First-principles data

formula, symmetry, functional, result, observed
(NH4)6Sb4(SO4)3F12, P3, r2SCAN0, calculated minimum vertical gap between the valence and conduction bands 6.56 eV, -
CuSiO3·H2O, R-3, RPBE, unit cell dimension a 14.945 Å; lattice constant c 7.961 Å, "a = 14.61, c = 7.8 Å (dioptase (phenacite type), 298 K, X-ray diffraction)"
hcp Tc, P63/mmc, revPBE+D3, speed of sound for longitudinal waves 6.77 km/s; shear sound velocity 3.66 km/s; Debye temperature θ_D 505 K, "longitudinal speed of sound 6220 m/s, or 6.22 km/s (hcp, polycrystal, 298 K), transverse speed of sound 3270 m/s, or 3.27 km/s (hcp, polycrystal, 298 K), Debye temperature 411 K (A3)"
La4Cu6MnS10, P-1, MS2, unit cell dimension a 6.544 Å; b 7.270 Å; lattice constant c 8.808 Å; angle between the b and c axes 83.41 deg; angle between the a and c axes 74.28 deg; interaxial angle gamma 89.75 deg, -
rubidium chlorate (RbClO3), R3m, B3LYP, atomic volume 20.0 A^3/atom, volume 17.51 Å³/atom (diffraction)
NaNO2, Imm2, r2SCANh, atomic volume 12.9 A^3/atom, volume 13.83 Å³/atom (diffraction)
rock-salt strontium sulfide, -, r2SCAN+D3, formation energy per atom -2.51 eV/atom, formation enthalpy -110 kcal/mol (298 K)
C15 ZrFe2, Fd-3m, vdW-DF2, spin magnetic moment of Zr 0.43 μ_B; spin magnetic moment of Fe 1.91 μ_B, "ordered moment 0.32 μB (for Zr, opposite to the moments of iron, at 4.2 K, by polarised neutron diffraction, on a single crystal), ordered moment 2.11 μB (single crystal, for Fe, 4.2 K, polarized and unpolarized neutron diffraction)"
CaPtO3, Cmcm, optB88-vdW, atomic volume 11.6 A^3/atom, volume 11.40 Å³/atom (diffraction)
Cd4As2I3, Pa-3, revPBE, unit cell dimension a 13.497 Å, "a = 12.993 Å (single crystal, X-ray diffraction)"
ScNi2, Fd-3m, r2SCAN+D4, unit cell dimension a 6.827 Å, a = 6.926 Å (diffraction)
Ti2InC, P63/mmc, r2SCAN+D4, formation energy per atom -0.81 eV/atom, -